First-principles data

cubic Au₂Al (Fm-3m); optB88-vdW; V/N 18.9 Å³ per atom
zinc-blende BP (F-43m), -3.6% biaxial strain in the (111) plane; GFN1-xTB (tight binding); V/N 11.3 Å³ per atom [measured: unstrained BP (F-43m): volume 11.77 Å³/atom (diffraction)]
hexagonal WTi₄C₅ (P-6m2); MACE-MPA-0 (machine-learned potential); V/N 10.7 Å³ per atom
rhombohedral Cs₂RbZn₃H₉ (R-3m); r²SCAN; V/N 14.3 Å³ per atom
orthorhombic ScPO₄ (Cmmm); r²SCAN; V/N 9.6 Å³ per atom [measured: ScPO4 (I41/amd): volume 10.43 Å³/atom (diffraction)]
rhombohedral Li₂SnI₆ (R-3); PET-OMAD-S+D3(BJ) (machine-learned potential); V/N 30.2 Å³ per atom
rhombohedral CuSnGe₂O₆ (R3); LDA; V/N 11.2 Å³ per atom
rhombohedral Mg₃Au₃Ge (R-3m); AM05; V/N 19.3 Å³ per atom
BeZnPb2SbPAs2 (P1); HSE06; V/N 25.6 Å³ per atom
orthorhombic Si₅C (Imm2), at 6 GPa; Tersoff (force field) (remark: doubtful: it relaxed to a cell whose proportions differ from the given one's by over 8%); V/N 15.2 Å³ per atom
ScHfC2 (P63/mmc); MACE-MPA-0 (machine-learned potential); V/N 12.8 Å³ per atom
orthorhombic BaCa₂Zn₂ (Cmmm); HISS; V/N 35.1 Å³ per atom
hexagonal ScSe (P6₃/mmc); OFR2; V/N 20.2 Å³ per atom [measured: ScSe (Fm-3m): volume 20.09 Å³/atom (diffraction)]
tetragonal CaIrSi₃ (I4mm); PBEsol+U; V/N 17.1 Å³ per atom
Ti3TaAl2N2 (P3m1); PET-MAD-S 1.6 (machine-learned potential); V/N 13.3 Å³ per atom
tetragonal Sn₄PbSe₅ (I4/m), at 8 GPa; r²SCAN; V/N 24.6 Å³ per atom
tetragonal Y₄CNO₂ (I4/mmm); MACE-MPA-0 (machine-learned potential); V/N 14.8 Å³ per atom
tetragonal Zr₄W (I4/m); HSE06; V/N 21.8 Å³ per atom
tetragonal TaSi (I4₁/amd); PET-MAD-S 1.6 (machine-learned potential) (remark: doubtful: it relaxed to a cell whose proportions differ from the given one's by over 8%); V/N 15.5 Å³ per atom
RbN3 (R-3m); GGA-PBEsol; V/N 23.1 Å³ per atom
rhombohedral In₄Se₃S (R3m); rVV10; V/N 29.8 Å³ per atom
cubic HfPtZn₂ (Fm-3m); HSE06; V/N 15.5 Å³ per atom
orthorhombic MgZn₂SSe₂ (Cmc2₁); PET-OMat-S+D3(BJ) (machine-learned potential); V/N 22.6 Å³ per atom
trigonal WMoS₃Se (P3m1); rev-vdW-DF2; V/N 18.6 Å³ per atom
MgZn3O4 (Pmm2); r²SCAN; V/N 11.8 Å³ per atom
trigonal RbLiPdF₆ (P312); mBEEF; V/N 16.2 Å³ per atom
rhombohedral BaRh₂Si (R-3m); SCAN+rVV10; V/N 20.9 Å³ per atom
tetragonal Zr₂AgAl (P4/mmm); HSE06; V/N 19.4 Å³ per atom
In3As2Sb (I-4m2); LDA; V/N 29.3 Å³ per atom
rhombohedral MgCd₃S₂Se₂ (R3m); GGA-PBEsol; V/N 25.9 Å³ per atom
GaBP2 (Cm); GGA-PBEsol; V/N 15.5 Å³ per atom
GaBr2I (P63/mmc); PET-OMat-S (machine-learned potential); V/N 42.6 Å³ per atom